Ba2LaORuS5 (I4mm, No. 107); SevenNet-l3i5 (machine-learned potential) (remark: not the ground state); volume: 24.3 Å³/atom
Mo3MnGa2C2 (P3m1), (11-20) surface, 7.5 Å film; DFT (r2SCAN); net moment: 0.42 μB/atom
Ni2PtRu (P4/mmm, No. 123), palladium-for-platinum substitution (Pd_Pt), 1 of 8 replaced; DFT (r2SCAN); lattice constant a: 2.641 Å; lattice constant c: 7.144 Å; mean distance from the doped site to its 12 nearest neighbours: 2.636 Å; change in volume per atom: -0.148 %
(010)-oriented AuSbSe3Sr surface (P21/m, No. 11), 8.0 Å thick; HISS (remark: doubtful: it includes the strain energy of another functional's geometry); surface energy: 0.05 J/m2
C2N2H5Cl (Cmc21, No. 36), 2D form, 3 ML; GW (G₀W₀@r2SCAN) (remark: doubtful: the result may have an error that comes from the set-up or the analysis); calculated band gap: 8.14 eV
(110)-oriented Ag2BiIn3 surface (Fmm2, No. 42), 4.9 Å thick; hybrid DFT (HSE06) (remark: doubtful: it includes the strain energy of another functional's geometry); surface energy: 0.44 J/m2
VW (P4/nmm, No. 129); DFT-PBEsol; density of states within about 0.2 eV of the Fermi level: 0.832 states/eV per atom; mean Fermi velocity: 5.247 10⁵ m/s
(11-20)-oriented Br6CsMnY surface (P312, No. 149), 3.5 Å thick; hybrid DFT (HSE06); ionization energy: 6.82 eV
Cu6O8Sn (Fm-3m, No. 225), neutral oxygen-site vacancy (V_O), 30-site supercell; PBEsol+D3(BJ); density of states within about 0.4 eV of the Fermi level: 0.450 states/eV per atom
CuGaTe2 (P3m1), (11-20) surface, 8.5 Å film; DFT-PBEsol; calculated smallest direct gap: 0.677 eV; vs experiment: bulk CuGaTe2 (chalcopyrite, I-42d): band gap = 1.2 eV (300 K)
Hf2TiGa2 (P4/mbm), Pb substituting for Ga, 1 in 12; DFT (r2SCAN) (remark: doubtful); density of states within about 0.4 eV of the Fermi level: 0.596 states/eV per atom; net spin moment of the cell: 12.6 μB
HfPdTaTi (P4mm, No. 99); DFT (LDA); calculated band gap: 0.00 eV
In5Pt (I4/mcm, No. 140); optPBE-vdW; density of states within about 0.4 eV of the Fermi level: 0.297 states/eV per atom
AgCu2Ru (P3m1, No. 156); hybrid DFT (HSE06); calculated band gap: 0.00 eV
tetragonal SrTiO3 (I4/mcm), Ir substituting for Ti, 1 in 8; HISS (remark: doubtful); calculated widest gap near the Fermi level: 2.072 eV; vs experiment: undoped SrTiO3 (perovskite, I4/mcm): band gap = 3.26 eV (single crystal, 3 K, optical absorption)
β-CoH2O2, 2D form, 2 ML; DFT (LDA); work function: 1.95 eV
Ge6Mn6Sc (P6/mmm, No. 191), arsenic-for-germanium substitution (As_Ge) (site 3 of 3), 1 of 18 replaced; hybrid DFT (HSE06) (remark: doubtful: it includes the strain energy of another functional's geometry); substitution energy: -0.51 eV
IO6PbSc (P312, No. 149), neutral native iodine interstitial (I_i), 27-site supercell; DFT (r2SCAN); net spin moment of the cell: 1 μB; largest spin moment on one atom: 0.228 μB
BaSr2Ag6 (P6/mmm); PET-OMat-S (machine-learned potential); shear modulus (Hill average): 14.11 GPa; Young's modulus (Hill average): 36.90 GPa; elastic constant C11: 62.92 GPa; elastic constant C12: 37.36 GPa; elastic constant C13: 20.25 GPa; elastic constant C33: 32.59 GPa
Te4Zr5 (I4/m, No. 87), indium-for-zirconium substitution (In_Zr) (12-fold site), 1 of 15 replaced; DFT-PBEsol; density of states within about 0.4 eV of the Fermi level: 0.560 states/eV per atom
FeRh2Ge (I4/mmm), (100) surface, 5.9 Å film; hybrid DFT (HSE06); net moment: 1.02 μB/atom
BaRuIrGe2 (I-4m2), (100) surface, 4.3 Å film; HISS; calculated band gap: 0.00 eV
Hf3Mo4Si4Zr (Pm, No. 6); SevenNet-l3i5 (machine-learned potential); shear modulus (Hill average): 56.92 GPa; Young's modulus (Hill average): 152.9 GPa; highest zone-centre vibration of the computed cell: 373.9 cm⁻¹; energy of mixing from HfMoSi and ZrMoSi in the Pnma structure: 0.165 meV/atom; Poisson's ratio (Hill average): 0.343; longitudinal speed of sound in a polycrystal: 5.072 km/s
BiLaO3 (Pnma, No. 62); DFT (r2SCAN); energy of formation: -2.51 eV/atom